{"compound": "L12 ScGa3", "system": "on the lattice of ScAl3", "method": "PBE", "mean distance to the nearest neighbour [Å]": 2.903, "mean distance from the Ga site to its 12 nearest neighbours [Å]": 2.903}
{"compound": "CdI2", "system": "sheet", "method": "PBEsol", "remark": "without LO-TO splitting", "highest zone-center phonon [cm-1]": 146}
{"compound": "Ti2CO", "space_group": "R-3m", "method": "PBE", "volume [Å³/atom]": 10}
{"compound": "Cd2SeTe", "space_group": "R3m", "method": "LDA", "shear modulus (Hill average) [GPa]": 14.42, "Young's modulus (Hill average) [GPa]": 39.66, "elastic constant C11 [GPa]": 76.53, "elastic constant C12 [GPa]": 42.33, "elastic constant C13 [GPa]": 39.10}
{"compound": "demicheleite-(Cl) (BiSCl)", "space_group": "Pnma", "system": "-1.5% uniaxial strain along [010]", "method": "CHGNet 0.3.0+D3(BJ) (machine-learned potential)", "remark": "doubtful: it relaxed to a cell whose proportions differ from the given one's by over 8%", "energy relative to the unstrained cell [meV/atom]": 0.327, "uniaxial stress, positive in tension [GPa]": -0.299}
{"compound": "InAlN2", "space_group": "P3m1", "method": "GW (G0W0 from PBEsol)", "calculated band gap [eV]": 1.8, "measured": "Al0.5In0.5N (alloy, wurtzite, P63mc): optical gap 2.56 eV (film, sputtered on sapphire, degenerate n-type 10^20-10^21 cm-3, Burstein-Moss shifted)"}
{"compound": "InGaSeTe", "space_group": "R3m", "method": "HSE06@PBE", "calculated band gap [eV]": 0.9}
{"compound": "In2BNAs2", "space_group": "P3m1", "method": "PBEsol", "calculated band gap [eV]": 0.0}
{"compound": "Pd8In3Sn", "space_group": "P-6m2", "system": "at 8 GPa", "method": "PBE", "calculated band gap [eV]": 0.0}
{"compound": "ScAlN2", "space_group": "Pna21", "system": "-1.5% biaxial strain in the (100) plane", "method": "PBEsol", "strain normal to the (100) plane [%]": 1.830}
{"compound": "GaAlP2", "space_group": "Cm", "method": "LDA", "remark": "doubtful", "electron effective mass [m_e]": 0.33}
{"compound": "GeBiSbTe4", "space_group": "C2/m", "method": "LDA", "remark": "doubtful: it includes the strain energy of another functional's geometry", "formation energy [eV/atom]": 0.0}
{"compound": "VNbO4", "space_group": "I-4m2", "method": "PBE", "magnetic moment [μB/atom]": 0.3}
{"compound": "WMoO6", "space_group": "Pmm2", "method": "PBEsol", "longest distance from W to its first shell of neighbours [Å]": 1.899}
{"compound": "stishovite (silicon dioxide)", "space_group": "P42/mnm", "method": "PBE", "calculated band gap [eV]": 5.1, "measured": "optical gap 8.75 eV (single crystal, 290 K, optical absorption threshold)"}
{"compound": "Cd2PI", "space_group": "R3m", "method": "LDA", "remark": "without LO-TO splitting", "highest zone-center phonon [cm-1]": 305}
{"compound": "Ir5CoAl6", "space_group": "Cmmm", "method": "PBE", "volume [Å³/atom]": 13}
{"compound": "titania-II", "space_group": "Pbcn", "system": "-1% uniaxial strain along [001]", "method": "SevenNet-l3i5+D3(BJ) (machine-learned potential)", "remark": "without LO-TO splitting", "highest zone-center phonon [cm-1]": 792, "measured": "unstrained TiO2 (rutile, P42/mnm): highest zone-centre phonon 826 cm⁻¹ (B2g, highest Raman-active mode)"}
{"compound": "niobia (Nb2O5)", "space_group": "Pmmn", "system": "+2.25% biaxial strain in the (010) plane", "method": "PBE", "hole mass (harmonic mean over directions) [m_e]": 2.116}
{"compound": "HfTiGe2", "space_group": "Pmma", "method": "PBEsol", "density of states within about 0.2 eV of the Fermi level [states/eV per atom]": 0.483}
{"compound": "BaSrHfZrO6", "space_group": "Pmmm", "method": "PBE", "remark": "doubtful", "hole mass (harmonic mean over directions) [m_e]": 1.184}
{"compound": "L10 MnGa", "space_group": "P4/mmm", "method": "PBE", "formation energy [eV/atom]": -0.1}
{"compound": "HgZnGa4S8", "space_group": "C2", "system": "at 6 GPa", "method": "PBE", "lattice constant a [Å]": 11.79, "lattice constant b [Å]": 5.121, "lattice constant c [Å]": 10.23, "density [g/cm³]": 4.777, "mean distance to the nearest neighbour [Å]": 2.299, "shortest distance from S to its first shell of neighbours [Å]": 2.277}
{"compound": "Li2OsFeN6", "space_group": "R-3", "system": "at 4 GPa", "method": "MACE-MPA-0 (machine-learned potential)", "volume [Å³/atom]": 9}
{"compound": "HgZnAsI", "space_group": "P3m1", "system": "on the lattice of CdZnAsI", "method": "revPBE+D3(BJ)", "calculated band gap [eV]": 0.0}
{"compound": "cobalt ferrite (CoFe2O4)", "space_group": "Fd-3m", "system": "at 5 GPa", "method": "optB86b-vdW", "density of states within about 0.4 eV of the Fermi level [states/eV per atom]": 0.787, "spin polarisation near the Fermi level [%]": -88.75, "largest spin moment on one atom [μB]": 2.226}
{"compound": "Si2CO6", "space_group": "C222", "method": "PBE", "remark": "without LO-TO splitting", "highest zone-center phonon [cm-1]": 1234}
{"compound": "indium(II) sulfide (InS)", "system": "freestanding sheet, +0.5% biaxial strain in its plane", "method": "PBE", "electron affinity [eV]": 3.8}
{"compound": "Tl2NiSnTe4", "space_group": "I-42m", "method": "PET-OMat-S (machine-learned potential)", "remark": "doubtful: it relaxed to a cell whose proportions differ from the given one's by over 8%", "volume [Å³/atom]": 32}
{"compound": "Ti3PtSi4", "space_group": "Pm", "system": "+1% uniaxial strain along [010]", "method": "PBE", "density of states within about 0.2 eV of the Fermi level [states/eV per atom]": 0.648, "energy relative to the unstrained cell [meV/atom]": 0.701, "uniaxial stress, positive in tension [GPa]": 1.487}
{"compound": "eta2-AlCu", "space_group": "C2/m", "method": "revPBE+D3(BJ)", "calculated band gap [eV]": 0.0, "measured": "band gap 0 eV (metallic, no gap)"}
{"compound": "cassiterite (stannic oxide)", "system": "+3% uniaxial strain along [001]", "method": "PBEsol", "calculated smallest direct gap [eV]": 0.716, "measured": "unstrained SnO2 (rutile, P42/mnm): band gap 3.7 eV"}